cubic K2SiF6, at p = 12 GPa; LDA; atomic volume 11 Å3/atom [measured: K2SiF6 (Fm-3m) at ambient pressure: volume = 14.99 Å³/atom (diffraction)]